Relaxed structures from a DFT study of Re on Si's site in ZrSiO4 (I41/amd)

They can include metastable forms and reference structures, such as a clean host or a free molecule. Learned potentials proposed many of the starting structures, and made any amorphous part.

A periodic cell (O168ReSi41Zr42, charge +1, atomic moments summing to 1.9 μB), relaxed in r2SCAN:
252
Lattice="-13.2452 0 5.988 -6.6226 -13.2452 0 3.3113 3.3113 14.9701" pbc="T T T"
O -4.535 -8.261 0.312
Si -3.308 -4.966 0.746
O -6.629 -12.882 0.976
O -6.628 -10.296 0.971
O -9.904 -12.802 1.833
O -3.316 -6.187 1.819
O -3.302 -3.747 1.82
Si -6.62 -4.935 2.25
Zr -3.307 -1.656 2.248
Re -6.63 -11.587 2.251
O -7.836 -8.313 2.657
O -5.412 -8.311 2.656
O -5.395 -1.642 2.676
O -1.21 -1.623 2.66
O -12.065 -11.589 3.322
O -7.838 -4.956 3.319
O -5.4 -4.952 3.317
O -7.929 -11.589 3.513
Si -6.624 -8.289 3.742
Zr -9.931 -4.97 3.742
Zr -3.311 -4.965 3.741
Si -6.617 -1.65 3.746
Zr -10.04 -11.589 3.792
O -9.952 -9.502 4.179
O -9.924 -7.065 4.165
O -3.326 -7.061 4.16
O -9.922 -2.878 4.164
O -3.299 -2.869 4.164
O -3.327 -0.431 4.179
O -13.252 -9.515 4.816
O -6.625 -9.512 4.822
O -13.246 -7.082 4.814
O -6.624 -7.063 4.806
O -6.619 -2.871 4.816
O -6.625 -0.432 4.82
O 0 -0.421 4.824
Si -9.937 -8.277 5.246
Zr -13.243 -5.01 5.229
Zr -6.623 -4.962 5.234
Si -9.929 -1.658 5.234
Si -3.311 -1.656 5.245
Zr -13.283 -11.597 5.256
Zr -6.625 -11.59 5.379
O -17.801 -11.591 5.654
O -15.358 -11.592 5.676
O -11.185 -11.587 5.687
O -8.739 -11.586 5.725
O -11.155 -4.975 5.662
O -8.715 -4.968 5.662
O -4.533 -4.96 5.656
O -2.092 -4.961 5.655
O -15.343 -8.295 6.313
O -11.157 -8.275 6.317
O -8.716 -8.283 6.316
O -4.536 -8.284 6.309
O -11.153 -1.673 6.302
O -4.532 -1.659 6.315
O -8.716 -1.644 6.314
O -2.089 -1.646 6.315
Si -16.584 -11.59 6.739
Zr -13.248 -8.294 6.739
Zr -6.628 -8.262 6.741
Si -9.935 -4.968 6.734
Si -3.312 -4.961 6.727
Zr -13.239 -1.756 6.693
Zr -6.622 -1.66 6.739
Si -9.966 -11.585 6.77
O -13.248 -10.378 7.167
O -6.623 -10.369 7.198
O -13.248 -6.213 7.16
O -6.628 -6.184 7.151
O -13.243 -3.785 7.162
O -6.631 -3.748 7.154
O -6.625 0.432 7.168
O 0.001 0.438 7.199
O -16.602 -10.377 7.82
O -9.961 -10.363 7.834
O -9.935 -6.185 7.808
O -3.314 -6.182 7.795
O -9.941 -3.746 7.805
O -3.312 -3.742 7.801
O -9.977 0.442 7.821
O -3.339 0.438 7.832
Si -13.221 -11.596 8.237
Zr -16.557 -8.276 8.231
Zr -9.94 -8.273 8.241
Zr -3.311 -8.275 8.219
Si -13.246 -5.002 8.238
Si -6.628 -4.965 8.227
Zr -9.93 -1.658 8.233
Zr -3.313 -1.649 8.238
Si 0.007 1.657 8.276
O -12.032 -1.622 8.646
O -14.471 -8.292 8.66
O -12.032 -8.285 8.66
O -7.845 -8.274 8.656
O -5.407 -8.274 8.653
O -7.845 -1.651 8.658
O -5.407 -1.656 8.656
O -1.216 -1.655 8.657
O -14.439 -11.592 9.31
O -12.013 -11.589 9.316
O -14.467 -4.983 9.303
O -12.027 -4.983 9.305
O -7.847 -4.965 9.299
O -5.407 -4.966 9.293
O -1.219 1.657 9.328
O 1.236 1.657 9.321
O -18.572 -11.59 9.499
Zr -9.928 -11.582 9.747
Si -13.25 -8.286 9.733
Si -6.625 -8.277 9.729
Zr -9.935 -4.965 9.73
Zr -3.311 -4.951 9.709
Si -6.624 -1.651 9.731
Si 0.003 -1.655 9.731
Si -13.243 -1.645 9.733
Zr -16.46 -11.591 9.779
O -3.316 -7.048 10.129
O -3.311 -2.861 10.146
O -16.545 -9.501 10.162
O -9.931 -9.491 10.164
O -9.937 -7.053 10.155
O -9.946 -2.87 10.15
O -9.917 -0.434 10.165
O -3.305 -0.425 10.159
O -13.245 -9.503 10.808
O -6.624 -9.497 10.803
O -13.251 -7.063 10.801
O -6.627 -7.057 10.8
O -13.244 -2.871 10.794
O -6.626 -2.871 10.801
O -6.62 -0.431 10.803
O 0.006 -0.436 10.804
Si -16.559 -8.275 11.227
Si -9.937 -8.269 11.23
Si -3.319 -8.274 11.18
Zr -13.245 -4.973 11.223
Zr -6.626 -4.962 11.218
Si -9.932 -1.658 11.233
Si -3.307 -1.647 11.225
Zr -6.586 1.655 11.243
Zr 0.011 1.653 11.24
O -11.155 -4.965 11.649
O -8.716 -4.965 11.646
O -4.534 -4.931 11.622
O -2.089 -4.932 11.623
O -17.753 -11.594 11.712
O -15.306 -11.594 11.669
O -4.513 1.667 11.662
O -2.078 1.669 11.663
O -15.339 -8.271 12.298
O -11.155 -8.271 12.303
O -8.717 -8.269 12.304
O -4.537 -8.275 12.26
O -8.711 -1.662 12.304
O -11.154 -1.649 12.303
O -4.527 -1.642 12.298
O -2.087 -1.645 12.298
Zr -13.245 -8.277 12.725
Zr -6.642 -8.275 12.718
Si -9.934 -4.966 12.72
Si -3.311 -4.931 12.687
Zr -13.243 -1.672 12.732
Zr -6.619 -1.657 12.725
Zr 0.004 -1.659 12.722
Si -3.293 1.673 12.733
Si -9.899 1.651 12.753
O -13.243 -6.186 13.141
O -6.616 -6.188 13.143
O -13.243 -3.749 13.141
O -6.625 -3.747 13.143
O -13.226 -10.37 13.153
O -6.606 -10.368 13.151
O -6.6 0.436 13.152
O 0.004 0.435 13.151
O -3.312 -6.161 13.731
O -16.521 -10.371 13.811
O -9.921 -10.355 13.804
O -9.931 -6.185 13.795
O -9.931 -3.749 13.795
O -3.308 -3.717 13.776
O -9.896 0.429 13.818
O -3.297 0.453 13.802
Zr -3.321 -8.277 14.084
Zr -9.941 -8.269 14.224
Si -13.242 -4.969 14.216
Si -6.623 -4.966 14.214
Zr -9.926 -1.666 14.226
Zr -3.306 -1.618 14.21
Si -6.603 1.655 14.225
Si 0.007 1.655 14.221
O -14.467 -8.276 14.64
O -12.028 -8.275 14.647
O -5.395 -8.278 14.637
O -12.022 -1.659 14.646
O -7.832 -1.664 14.647
O -5.392 -1.655 14.647
O -1.217 -1.65 14.645
O -7.842 -8.276 14.655
O -14.463 -4.965 15.281
O -12.024 -4.967 15.289
O -7.837 -4.978 15.296
O -5.399 -4.952 15.282
O 1.231 1.637 15.288
O -7.821 1.652 15.296
O -5.386 1.657 15.299
O -1.207 1.67 15.3
Si -13.251 -8.279 15.715
Si -6.618 -8.278 15.718
Zr -9.933 -4.969 15.714
Zr -3.312 -4.868 15.668
Si -6.613 -1.66 15.718
Zr -9.911 1.64 15.72
Zr -3.302 1.671 15.725
O -16.559 -9.505 16.127
O -9.947 -9.492 16.148
O -9.949 -7.056 16.145
O -9.928 -2.889 16.142
O -3.308 -2.841 16.143
O -9.928 -0.453 16.145
O -3.305 -0.412 16.145
O -13.25 -9.498 16.789
O -13.253 -7.06 16.789
O -6.594 -7.067 16.804
O -13.242 -2.875 16.791
O -6.609 -2.88 16.792
O -6.614 -0.442 16.793
Si -9.969 -8.274 17.213
Zr -13.244 -4.965 17.206
Zr -6.624 -4.967 17.215
Si -9.929 -1.672 17.215
Zr -6.608 1.651 17.211
O -11.153 -4.979 17.638
O -8.712 -4.984 17.642
O -11.144 1.619 17.627
O -8.7 1.618 17.622
O -4.523 1.663 17.644
O -15.346 -8.275 18.247
O -11.178 -8.278 18.294
O -11.148 -1.675 18.289
O -8.709 -1.68 18.288
Zr -13.251 -8.279 18.703
Si -9.935 -4.987 18.709
Si -9.922 1.618 18.688
O -13.257 -6.19 19.133
O -13.237 -3.749 19.132
O -6.629 2.876 19.134
O -9.925 2.849 19.727
O -9.922 0.401 19.771
Si -13.245 -4.968 20.202
O -12.02 -1.663 20.634

A periodic cell (O168ReSi41Zr42, charge -1, atomic moments summing to 1.8 μB), relaxed in r2SCAN with forces of up to 0.11 eV/Å left:
252
Lattice="-13.2452 0 5.988 -6.6226 -13.2452 0 3.3113 3.3113 14.9701" pbc="T T T"
O -4.527 -8.285 0.302
Si -3.308 -4.966 0.747
O -6.405 -12.835 0.828
O -6.843 -10.339 0.82
O -3.314 -6.189 1.816
O -3.304 -3.744 1.817
O -9.903 -12.803 1.85
Re -6.633 -11.583 2.244
Si -6.621 -4.97 2.238
Zr -3.292 -1.639 2.247
O -5.409 -8.307 2.639
O -1.211 -1.623 2.643
O -7.838 -8.327 2.671
O -5.392 -1.649 2.676
O -12.029 -11.582 3.33
O -7.839 -4.964 3.313
O -5.4 -4.963 3.308
O -7.877 -11.373 3.669
Si -6.61 -8.304 3.739
Zr -9.93 -4.973 3.739
Zr -3.309 -4.966 3.734
Si -6.614 -1.653 3.745
Zr -9.926 -11.585 3.819
O -9.976 -9.49 4.186
O -9.922 -7.056 4.172
O -3.322 -7.057 4.165
O -9.915 -2.879 4.155
O -3.3 -2.874 4.167
O -3.304 -0.438 4.188
O -13.248 -9.501 4.821
O -13.241 -7.067 4.815
O -6.623 -7.049 4.784
O -6.619 -2.876 4.811
O -6.624 -0.436 4.819
O -6.549 -9.461 4.883
O -0.078 -0.474 4.886
Zr -13.264 -11.59 5.248
Si -9.94 -8.271 5.25
Zr -13.241 -4.982 5.244
Zr -6.623 -4.972 5.228
Si -9.926 -1.661 5.23
Si -3.312 -1.662 5.25
Zr -6.629 -11.59 5.362
O -17.744 -11.513 5.591
O -15.335 -11.59 5.692
O -11.192 -11.586 5.697
O -11.149 -4.97 5.662
O -8.712 -4.962 5.662
O -4.531 -4.961 5.654
O -2.089 -4.962 5.655
O -8.756 -11.623 5.799
O -15.338 -8.289 6.311
O -11.157 -8.263 6.326
O -8.72 -8.285 6.321
O -4.515 -8.259 6.335
O -11.145 -1.698 6.295
O -4.541 -1.658 6.312
O -2.111 -1.674 6.342
O -8.712 -1.646 6.307
Si -16.591 -11.578 6.737
Zr -13.249 -8.284 6.742
Zr -6.617 -8.274 6.733
Si -9.931 -4.961 6.736
Si -3.31 -4.962 6.723
Zr -6.629 -1.656 6.74
Zr -13.238 -1.641 6.669
Si -9.998 -11.593 6.798
O -6.629 -6.184 7.146
O -13.254 -10.369 7.176
O -6.639 -10.355 7.221
O -13.247 -6.195 7.162
O -13.237 -3.754 7.154
O -6.631 -3.745 7.153
O -6.629 0.434 7.174
O -0.006 0.423 7.222
O -16.595 -10.375 7.835
O -9.932 -6.181 7.809
O -3.302 -6.18 7.793
O -9.933 -3.743 7.81
O -3.319 -3.745 7.8
O -9.989 0.44 7.805
O -9.997 -10.365 7.858
O -3.391 0.434 7.866
Si -13.263 -11.592 8.247
Zr -16.572 -8.291 8.231
Zr -9.935 -8.274 8.247
Zr -3.306 -8.274 8.23
Si -13.243 -4.967 8.226
Si -6.629 -4.966 8.221
Zr -3.32 -1.651 8.245
Zr -9.949 -1.64 8.232
Si -0.009 1.657 8.272
O -14.474 -8.283 8.662
O -12.031 -8.274 8.665
O -7.848 -8.266 8.662
O -5.402 -8.268 8.661
O -7.853 -1.656 8.656
O -5.414 -1.661 8.66
O -1.223 -1.664 8.665
O -12.028 -1.607 8.661
O -14.477 -11.596 9.316
O -12.044 -11.586 9.326
O -14.464 -4.973 9.297
O -12.024 -4.975 9.301
O -7.845 -4.967 9.298
O -5.407 -4.97 9.286
O -1.235 1.651 9.332
O 1.224 1.66 9.316
O -18.63 -11.814 9.652
Si -13.253 -8.278 9.732
Si -6.625 -8.276 9.729
Zr -9.933 -4.962 9.729
Zr -3.307 -4.953 9.697
Si -6.635 -1.655 9.729
Si 0.001 -1.657 9.73
Si -13.255 -1.629 9.73
Zr -16.582 -11.594 9.799
Zr -9.95 -11.584 9.761
O -3.305 -7.045 10.126
O -3.318 -2.859 10.14
O -16.568 -9.494 10.171
O -9.931 -9.49 10.175
O -9.934 -7.052 10.16
O -9.945 -2.879 10.158
O -9.896 -0.444 10.17
O -3.314 -0.428 10.173
O -13.246 -9.495 10.808
O -6.632 -9.498 10.798
O -13.249 -7.057 10.8
O -6.632 -7.054 10.799
O -13.244 -2.885 10.772
O -6.635 -2.876 10.798
O -6.627 -0.44 10.806
O -0.004 -0.439 10.804
Si -16.557 -8.27 11.233
Si -9.932 -8.267 11.238
Si -3.312 -8.27 11.187
Zr -13.241 -4.962 11.216
Zr -6.621 -4.968 11.216
Si -9.932 -1.662 11.234
Si -3.311 -1.653 11.23
Zr -6.622 1.654 11.227
Zr -0.003 1.653 11.228
O -11.152 -4.968 11.65
O -8.713 -4.968 11.649
O -4.528 -4.908 11.603
O -2.08 -4.892 11.592
O -15.31 -11.595 11.675
O -4.533 1.661 11.666
O -2.096 1.655 11.665
O -17.748 -11.557 11.779
O -4.544 -8.265 12.238
O -15.328 -8.273 12.295
O -11.153 -8.27 12.305
O -8.714 -8.269 12.313
O -8.714 -1.671 12.309
O -4.533 -1.656 12.299
O -2.09 -1.657 12.298
O -11.152 -1.649 12.305
Zr -13.239 -8.276 12.725
Zr -6.625 -8.284 12.728
Si -9.932 -4.971 12.722
Si -3.299 -4.908 12.662
Zr -13.255 -1.659 12.722
Zr -6.623 -1.66 12.724
Zr 0.003 -1.658 12.721
Si -3.311 1.661 12.736
Si -9.881 1.66 12.774
O -6.639 -10.385 13.125
O -13.232 -6.188 13.14
O -6.612 -6.184 13.142
O -13.235 -3.749 13.134
O -6.633 -3.749 13.136
O -13.231 -10.37 13.154
O -6.611 0.432 13.154
O -0.002 0.428 13.153
O -3.272 -6.151 13.661
O -16.481 -10.366 13.837
O -9.93 -10.364 13.806
O -9.93 -6.189 13.796
O -9.93 -3.753 13.794
O -3.308 -3.716 13.767
O -9.877 0.431 13.833
O -3.308 0.44 13.803
Zr -3.312 -8.277 14.097
Zr -9.926 -8.275 14.234
Si -13.233 -4.968 14.208
Si -6.626 -4.964 14.213
Zr -9.932 -1.666 14.228
Zr -3.31 -1.648 14.226
Si -6.605 1.653 14.223
Si -0.002 1.656 14.215
O -5.439 -8.354 14.577
O -14.456 -8.272 14.641
O -12.019 -8.279 14.647
O -12.023 -1.665 14.65
O -7.837 -1.674 14.649
O -5.401 -1.66 14.644
O -1.217 -1.651 14.646
O -7.851 -8.276 14.678
O -14.456 -4.963 15.269
O -12.016 -4.964 15.285
O -7.842 -4.98 15.289
O -5.408 -4.925 15.277
O -7.817 1.65 15.299
O -5.385 1.651 15.295
O -1.214 1.668 15.295
O 1.221 1.663 15.277
Zr -3.315 -4.981 15.642
Si -13.24 -8.279 15.716
Si -6.594 -8.29 15.722
Zr -9.925 -4.975 15.717
Si -6.617 -1.668 15.72
Zr -9.921 1.642 15.719
Zr -3.3 1.661 15.727
O -16.558 -9.503 16.131
O -9.927 -2.893 16.143
O -3.315 -2.87 16.133
O -9.929 -0.462 16.14
O -3.306 -0.429 16.146
O -9.936 -9.496 16.156
O -9.941 -7.06 16.152
O -13.235 -9.502 16.784
O -13.235 -7.055 16.78
O -6.573 -7.062 16.79
O -13.235 -2.875 16.79
O -6.616 -2.885 16.795
O -6.613 -0.445 16.787
Si -9.931 -8.277 17.23
Zr -13.236 -4.963 17.198
Zr -6.605 -4.984 17.216
Si -9.93 -1.675 17.216
Zr -6.613 1.652 17.207
O -11.142 -4.966 17.636
O -8.705 -4.974 17.641
O -11.156 1.578 17.6
O -8.708 1.594 17.604
O -4.521 1.657 17.641
O -15.324 -8.274 18.224
O -11.158 -8.278 18.296
O -11.15 -1.673 18.287
O -8.709 -1.675 18.286
Zr -13.245 -8.27 18.712
Si -9.925 -4.975 18.712
Si -9.937 1.595 18.664
O -13.223 -6.17 19.106
O -13.238 -3.741 19.134
O -6.629 2.871 19.129
O -9.963 2.841 19.659
O -9.927 0.4 19.764
Si -13.237 -4.968 20.198
O -12.023 -1.661 20.633

A periodic cell (O168ReSi41Zr42, charge -3, atomic moments summing to 1.8 μB), relaxed in r2SCAN:
252
Lattice="-13.2452 0 5.988 -6.6226 -13.2452 0 3.3113 3.3113 14.9701" pbc="T T T"
O -4.514 -8.241 0.316
Si -3.304 -4.956 0.755
O -6.527 -10.274 1.012
O -6.604 -12.861 1.148
O -9.988 -12.772 1.795
O -3.299 -6.178 1.826
O -3.314 -3.735 1.824
Si -6.61 -4.958 2.239
Zr -3.298 -1.616 2.251
Re -7.179 -11.567 2.581
O -8.603 -10.369 2.621
O -5.374 -8.265 2.685
O -7.803 -8.028 2.666
O -5.398 -1.653 2.669
O -1.216 -1.692 2.686
O -7.824 -4.952 3.321
O -5.393 -4.961 3.318
O -12.064 -11.642 3.357
Si -6.611 -8.228 3.736
Zr -9.922 -5.008 3.727
Zr -3.309 -4.968 3.742
Si -6.612 -1.655 3.745
Zr -9.813 -11.567 3.758
O -10.131 -9.467 4.234
O -3.308 -7.053 4.184
O -9.935 -7.032 4.209
O -9.926 -2.893 4.161
O -3.316 -2.903 4.182
O -3.295 -0.476 4.155
O -13.233 -9.482 4.822
O -6.639 -9.453 4.811
O -13.238 -7.048 4.824
O -6.576 -7.032 4.843
O -6.603 -2.876 4.815
O -6.635 -0.449 4.83
O 0.024 -0.507 4.886
Zr -13.219 -11.588 5.227
Zr -6.554 -11.619 5.216
Zr -6.617 -4.963 5.243
Si -9.924 -1.678 5.24
Si -3.304 -1.671 5.239
Si -9.982 -8.248 5.264
Zr -13.233 -4.954 5.254
O -17.751 -11.617 5.647
O -15.327 -11.584 5.673
O -11.177 -11.618 5.725
O -8.704 -11.57 5.663
O -11.148 -4.963 5.675
O -8.702 -4.955 5.672
O -4.527 -4.97 5.675
O -2.084 -4.976 5.676
O -15.331 -8.279 6.308
O -8.738 -8.281 6.316
O -4.527 -8.286 6.331
O -11.135 -1.676 6.316
O -8.702 -1.68 6.31
O -4.523 -1.657 6.317
O -2.091 -1.683 6.324
O -11.171 -8.217 6.371
Si -16.556 -11.595 6.742
Si -9.922 -11.589 6.734
Zr -13.256 -8.28 6.745
Zr -6.636 -8.29 6.726
Si -9.924 -4.959 6.739
Si -3.307 -4.972 6.741
Zr -13.237 -1.599 6.736
Zr -6.619 -1.648 6.736
O -13.251 -10.364 7.174
O -6.623 -10.35 7.196
O -13.253 -6.191 7.172
O -6.631 -6.188 7.171
O -13.237 -3.752 7.163
O -6.616 -3.746 7.165
O -6.636 0.428 7.173
O -0.007 0.406 7.216
O -16.563 -10.368 7.805
O -9.926 -10.369 7.816
O -9.919 -6.176 7.815
O -3.307 -6.191 7.816
O -3.309 -3.752 7.813
O -9.926 -3.745 7.818
O -9.91 0.421 7.803
O -3.274 0.437 7.818
Si -13.257 -11.591 8.238
Zr -16.57 -8.288 8.234
Zr -9.944 -8.275 8.236
Si -13.244 -4.964 8.235
Si -6.623 -4.967 8.234
Zr -3.303 -1.652 8.231
Zr -9.937 -1.646 8.24
Si 0.005 1.658 8.238
Zr -3.323 -8.283 8.256
O -14.474 -8.278 8.666
O -12.035 -8.281 8.679
O -7.856 -8.268 8.665
O -5.408 -8.271 8.664
O -12.01 -1.669 8.681
O -7.836 -1.667 8.658
O -5.395 -1.651 8.661
O -1.219 -1.678 8.673
O -14.463 -11.592 9.32
O -12.019 -11.596 9.296
O -14.462 -4.972 9.311
O -12.023 -4.981 9.307
O -7.84 -4.962 9.31
O -5.4 -4.967 9.299
O -1.211 1.664 9.323
O 1.23 1.657 9.313
O -18.601 -11.704 9.405
Zr -16.635 -11.598 9.745
Zr -9.928 -11.588 9.724
Si -13.259 -8.283 9.74
Si -6.631 -8.275 9.729
Zr -9.934 -4.964 9.729
Zr -3.305 -4.967 9.726
Si -13.238 -1.668 9.742
Si -6.618 -1.658 9.728
Si 0.007 -1.661 9.736
O -9.957 -7.055 10.146
O -3.312 -2.868 10.149
O -16.551 -9.494 10.165
O -9.959 -9.499 10.151
O -3.318 -7.056 10.173
O -9.931 -2.888 10.17
O -9.896 -0.454 10.168
O -3.302 -0.433 10.156
O -13.25 -9.501 10.814
O -6.627 -9.498 10.796
O -13.262 -7.065 10.812
O -6.626 -7.053 10.796
O -13.235 -2.911 10.798
O -6.618 -2.878 10.796
O -6.613 -0.444 10.806
O 0.005 -0.438 10.804
Si -16.561 -8.28 11.236
Si -9.955 -8.275 11.215
Zr -13.243 -4.974 11.231
Zr -6.62 -4.969 11.227
Si -9.918 -1.665 11.239
Si -3.303 -1.653 11.227
Zr -6.626 1.649 11.216
Zr 0.009 1.656 11.227
Si -3.321 -8.273 11.262
O -4.527 -4.943 11.618
O -2.082 -4.923 11.622
O -4.529 1.642 11.641
O 2.101 1.642 11.649
O -17.715 -11.58 11.718
O -15.284 -11.595 11.698
O -11.153 -4.99 11.653
O -8.717 -4.952 11.651
O -2.09 1.659 11.657
O -15.341 -8.281 12.312
O -11.172 -8.275 12.293
O -8.729 -8.272 12.259
O -4.551 -8.273 12.317
O -11.132 -1.661 12.318
O -8.696 -1.673 12.31
O -2.081 -1.654 12.294
O -4.524 -1.646 12.294
Zr -13.26 -8.291 12.736
Zr -6.63 -8.286 12.725
Si -9.934 -4.97 12.727
Si -3.306 -4.94 12.691
Zr -13.234 -1.659 12.732
Zr -6.607 -1.661 12.733
Zr 0.009 -1.656 12.729
Si -3.317 1.647 12.72
Si -9.877 1.653 12.763
O -6.586 -10.392 13.122
O -6.682 -6.18 13.143
O -6.562 -3.749 13.123
O -13.231 -10.377 13.162
O -13.236 -6.198 13.159
O -13.23 -3.76 13.152
O -6.601 0.423 13.161
O 0.004 0.429 13.152
O -3.303 -6.177 13.706
O -16.511 -10.371 13.838
O -9.974 -10.378 13.786
O -9.917 -6.194 13.792
O -9.969 -3.746 13.788
O -3.316 -3.727 13.766
O -9.891 0.429 13.83
O -3.308 0.431 13.794
Zr -9.958 -8.286 14.208
Si -13.228 -4.975 14.227
Si -6.638 -4.955 14.216
Zr -9.922 -1.667 14.236
Zr -3.302 -1.659 14.234
Si -6.61 1.644 14.228
Si 0.007 1.656 14.219
Zr -3.322 -8.24 14.327
O -7.9 -8.472 14.522
O -12.051 -8.297 14.643
O -1.204 -1.643 14.641
O -14.48 -8.283 14.66
O -5.484 -8.203 14.676
O -12.017 -1.661 14.657
O -7.829 -1.686 14.653
O -5.397 -1.675 14.651
O -7.88 -4.798 15.227
O -14.456 -4.971 15.287
O -12.015 -4.973 15.303
O -5.421 -5.033 15.284
O -7.827 1.643 15.304
O -5.395 1.643 15.305
O -1.225 1.666 15.276
O 1.212 1.656 15.301
Si -13.258 -8.291 15.73
Si -6.775 -8.248 15.685
Zr -9.898 -4.975 15.733
Zr -3.307 -5.004 15.688
Si -6.613 -1.709 15.735
Zr -9.924 1.656 15.739
Zr -3.302 1.666 15.718
O -9.948 -9.499 16.142
O -10.005 -7.073 16.133
O -9.954 -2.869 16.144
O -3.266 -2.831 16.11
O -16.57 -9.493 16.168
O -9.923 -0.438 16.157
O -3.307 -0.41 16.152
O -7.29 -6.958 16.482
O -13.252 -9.514 16.794
O -13.254 -7.063 16.79
O -13.233 -2.879 16.796
O -6.603 -2.916 16.812
O -6.617 -0.463 16.785
Si -9.939 -8.281 17.228
Zr -6.562 -5.153 17.216
Zr -13.228 -4.975 17.215
Si -9.931 -1.659 17.225
Zr -6.613 1.633 17.223
O -8.716 -4.921 17.623
O -8.706 1.651 17.642
O -4.524 1.653 17.646
O -11.149 -4.963 17.657
O -15.332 -8.278 18.294
O -11.179 -8.278 18.285
O -11.151 -1.654 18.295
O -8.711 -1.659 18.294
Zr -13.255 -8.29 18.731
Si -9.912 -4.953 18.714
Si -9.928 1.662 18.718
O -13.249 -6.18 19.133
O -13.23 -3.742 19.133
O -6.609 2.853 19.138
O -9.929 0.434 19.777
O -9.936 2.884 19.771
Si -13.237 -4.961 20.206
O -12.018 -1.654 20.64
